First-principles data

Calculations on ordered Hf$_{0.5}$Zr$_{0.5}$Se$_2$ (space group Cmmm) with r2SCAN yield a crystal density of 6.168 g/cm³, an average nearest-neighbor distance of 2.633 Å, an a-axis length of 9.049 Å, a length of lattice vector b of 9.057 Å, a c of 3.847 Å and a mean bond length between the Se site and its 3 nearest neighbours of 2.665 Å.

Calculations on InCrF$_4$ (space group P$\bar{4}$3m) with PBEsol yield a crystal density of 3.306 g/cm³, an average nearest-neighbor distance of 1.937 Å, an a-axis length of 4.959 Å and a mean bond length between the Cr site and its 4 nearest neighbours of 1.832 Å.

Calculations on NaCuAlS$_3$ (space group Imm2) with PBE yield a crystal density of 3.183 g/cm³, an average nearest-neighbor distance of 2.336 Å, an a-axis length of 3.501 Å, a length of lattice vector b of 4.593 Å, a c of 13.61 Å and a mean bond length between the Al site and its 7 nearest neighbours of 2.673 Å.

Calculations on ordered HgSe$_{0.75}$S$_{0.25}$ (space group P$\bar{4}$3m) (+2.4% biaxial strain in the (001) plane) with PBEsol yield a crystal density of 7.836 g/cm³, an average nearest-neighbor distance of 2.611 Å, a shortest S–neighbor distance in the first coordination shell of 2.578 Å, a maximum first-shell S–neighbour separation r$_{max}$ of 2.578 Å and an out-of-plane strain ε$_⊥$ for the (001) orientation of -3.714 %.

Calculations on CrVO$_3$ (space group R$\bar{3}$) with PBE yield a crystal density of 5.053 g/cm³, an average nearest-neighbor distance of 1.978 Å, an a-axis length of 4.997 Å, a c of 13.76 Å and a mean bond length between the V site and its 3 nearest neighbours of 1.987 Å.

Calculations on ZrP$_2$S$_6$ (space group Fdd2) with PBEsol yield a crystal density of 2.328 g/cm³, an average nearest-neighbor distance of 2.089 Å, an a-axis length of 7.831 Å, a length of lattice vector b of 11.53 Å, a c of 21.84 Å and a mean bond length between the Zr site and its 6 nearest neighbours of 2.554 Å.

With r2SCAN+rVV10, we obtain for ordered Mo$_{0.75}$W$_{0.25}$Se$_2$ (space group Imm2) a crystal density of 7.363 g/cm³, an average nearest-neighbor distance of 2.531 Å, an a-axis length of 3.309 Å, a length of lattice vector b of 26.25 Å, a c of 5.731 Å and a mean bond length between the Se site and its 3 nearest neighbours of 2.532 Å.

With PBEsol, we obtain for In2PN (space group R3m) a crystal density of 5.657 g/cm³, an average nearest-neighbor distance of 2.267 Å, an a-axis length of 3.819 Å, a c of 19.14 Å and a mean bond length between the N site and its 4 nearest neighbours of 2.253 Å.

With PBEsol, we obtain for SrTi$_2$SnS$_6$ (space group P4/mmm) a crystal density of 3.959 g/cm³, an average nearest-neighbor distance of 2.540 Å, an a-axis length of 4.698 Å, a c of 9.398 Å and a mean bond length between the Sr site and its 12 nearest neighbours of 3.345 Å.

In experiments on unstrained ScN (cubic, Fm-3m), the density is 4.21 g/cm³ (theoretical density). With PBEsol, we obtain for rock-salt ScN (+1.5% uniaxial strain along [001]) a crystal density of 4.338 g/cm³, an average nearest-neighbor distance of 2.230 Å, a shortest Sc–neighbor distance in the first coordination shell of 2.230 Å, a maximum first-shell Sc–neighbour separation r$_{max}$ of 2.270 Å and a ⟨ε$_⊥$⟩ of -0.290 %.

Calculations on TaSiC2 (space group P3m1) with PBEsol yield a crystal density of 7.943 g/cm³, an average nearest-neighbor distance of 1.961 Å, an a-axis length of 3.207 Å, a c of 16.41 Å and a mean bond length between the Ta site and its 4 nearest neighbours of 2.065 Å.

With PBE, we obtain for Ba2TiNbO6 (space group P4/mmm) a crystal density of 6.250 g/cm³, an average nearest-neighbor distance of 2.196 Å, an a-axis length of 4.082 Å, a c of 8.156 Å and a mean bond length between the Ba site and its 12 nearest neighbours of 2.886 Å.

Measurements on Ga2S3 (hexagonal) find a density of 3.7 g/cm³. With PBEsol, we obtain for Ga2S3 (space group R-3c) a crystal density of 4.309 g/cm³, an average nearest-neighbor distance of 2.402 Å, an a-axis length of 6.152 Å, a c of 16.63 Å and a mean bond length between the Ga site and its 6 nearest neighbours of 2.463 Å.

With PBE+D3(BJ), we obtain for ZrSeTe (space group R3m) a crystal density of 6.098 g/cm³, an average nearest-neighbor distance of 2.766 Å, an a-axis length of 3.758 Å, a c of 19.89 Å and a mean bond length between the Zr site and its 6 nearest neighbours of 2.806 Å.

With r2SCAN, we obtain for ordered PbS$_{0.2}$Se$_{0.8}$ (space group Immm) a crystal density of 7.950 g/cm³, an average nearest-neighbor distance of 3.050 Å, an a-axis length of 4.338 Å, a length of lattice vector b of 6.142 Å, a c of 21.70 Å and a mean bond length between the Pb site and its 6 nearest neighbours of 3.069 Å.

In experiments on CuSe (klockmannite (α), P63/mmc), the density is 5.99 g/cm³. Calculations on CuSe (space group P6$_3$/mmc) (started as NiAs type) with PBE+D3(BJ) yield a crystal density of 7.202 g/cm³, an average nearest-neighbor distance of 2.559 Å, an a-axis length of 3.814 Å, a c of 5.217 Å and a minimum Cu–neighbor distance d$_{min}$ of 2.559 Å.

Experimentally, TiNi (austenite, Pm-3m) at ambient pressure has a density of 6.45 g/cm³. With PBEsol, we obtain for TiNi (space group R$\bar{3}$m) (at 9 GPa) a crystal density of 7.046 g/cm³, an average nearest-neighbor distance of 2.538 Å and a minimum Ni–neighbor distance d$_{min}$ of 2.538 Å.

Calculations on Ba$_2$BiTaO$_6$ (space group I4/m) with LDA yield a crystal density of 8.371 g/cm³, an average nearest-neighbor distance of 2.156 Å, an a-axis length of 5.928 Å and a c of 8.585 Å.

Calculations on Rb$_4$CrPtF$_{12}$ (space group R$\bar{3}$m) with PBE yield a crystal density of 3.985 g/cm³, an average nearest-neighbor distance of 2.173 Å, an a-axis length of 6.219 Å, a c of 30.48 Å and a mean bond length between the Rb site and its 12 nearest neighbours of 3.125 Å.

With PBE+D3(BJ), we obtain for Ca$_2$ZnCl$_6$ (space group C2/m) a crystal density of 2.619 g/cm³, an average nearest-neighbor distance of 2.548 Å, an a-axis length of 6.755 Å, a length of lattice vector b of 11.74 Å, a c of 6.152 Å and a ∠(a, c) of the conventional cell of 111.4 degrees.

With PBE, we obtain for CdPbS$_2$ (space group R3m) a crystal density of 5.174 g/cm³, an average nearest-neighbor distance of 2.645 Å, an a-axis length of 4.259 Å, a c of 23.52 Å and a mean bond length between the Pb site and its 4 nearest neighbours of 2.872 Å.

In experiments on Na3Bi (P63/mmc), the density is 3.7 g/cm³ and a = 5.448 Å (X-ray diffraction). With PBEsol, we obtain for hexagonal Na$_3$Bi (space group P6$_3$/mmc) a crystal density of 3.789 g/cm³, an average nearest-neighbor distance of 3.161 Å, an a-axis length of 5.407 Å, a c of 9.623 Å and a mean bond length between the Bi site and its 11 nearest neighbours of 3.349 Å.

Calculations on AlVO$_4$ (space group P6$_3$mc) with PBE yield a crystal density of 1.826 g/cm³, an average nearest-neighbor distance of 1.720 Å, an a-axis length of 5.675 Å, a c of 9.256 Å and a mean bond length between the V site and its 4 nearest neighbours of 1.711 Å.

Calculations on SnPbSi$_6$ (space group R3m) with PBE yield a crystal density of 4.225 g/cm³, an average nearest-neighbor distance of 2.466 Å, an a-axis length of 8.222 Å, a c of 9.959 Å and a mean bond length between the Pb site and its 4 nearest neighbours of 2.661 Å.

With PBEsol, we obtain for InGaAlN$_3$ (space group Cm) a crystal density of 5.724 g/cm³, an average nearest-neighbor distance of 1.942 Å, an a-axis length of 10.84 Å, a length of lattice vector b of 3.247 Å, a c of 4.621 Å and a ∠(a, c) of the conventional cell of 115.2 degrees.

In experiments on Ti3Sn (P63/mmc), the density is 6 g/cm³. With PBEsol, we obtain for Ti3Sn (space group Pm-3m) a crystal density of 6.263 g/cm³, an average nearest-neighbor distance of 2.908 Å, an a-axis length of 4.112 Å and a mean bond length between the Sn site and its 12 nearest neighbours of 2.908 Å.

With PBEsol, we obtain for ordered In$_{0.5}$Ga$_{1.5}$O$_3$ (space group Pc) a crystal density of 6.891 g/cm³, an average nearest-neighbor distance of 1.969 Å, an a-axis length of 5.134 Å, a length of lattice vector b of 5.247 Å, a c of 9.091 Å and a ∠(a, c) of the conventional cell of 124.3 degrees.

Calculations on K$_2$NaNb$_3$Se$_9$ (space group P3m1) with PBE yield a crystal density of 4.350 g/cm³, an average nearest-neighbor distance of 2.628 Å, an a-axis length of 7.240 Å, a c of 9.171 Å and an average Se-site bond length (first coordination sphere) of 2.401 Å.

With PBE, we obtain for ordered Hf$_{0.25}$Zr$_{0.75}$O$_2$ (space group Pmm2) a crystal density of 3.758 g/cm³, an average nearest-neighbor distance of 2.003 Å, an a-axis length of 4.034 Å, a length of lattice vector b of 6.511 Å, a c of 9.759 Å and a mean bond length between the Zr site and its 5 nearest neighbours of 2.052 Å.

As measured, TiCl3 (α, R-3) has a density of 2.66 g/cm³ (293 K, pycnometry). With PBE+D3(BJ), we obtain for TiCl$_3$ (space group P$\bar{3}$1m) a crystal density of 2.860 g/cm³, an average nearest-neighbor distance of 2.410 Å, an a-axis length of 5.941 Å, a c of 5.859 Å and a mean bond length between the Ti site and its 6 nearest neighbours of 2.410 Å.

With PBE, we obtain for CuAu-ordered In$_{0.5}$Ga$_{0.5}$Sb a crystal density of 5.354 g/cm³, an average nearest-neighbor distance of 2.753 Å, an a-axis length of 4.539 Å, a c of 6.444 Å and a mean bond length between the Sb site and its 4 nearest neighbours of 2.785 Å.

With PBE, we obtain for FeCoNi2B4 (space group Cm) a crystal density of 7.167 g/cm³, an average nearest-neighbor distance of 1.950 Å, an a-axis length of 5.827 Å, a length of lattice vector b of 5.984 Å, a c of 7.879 Å and a ∠(a, c) of the conventional cell of 111.7 degrees.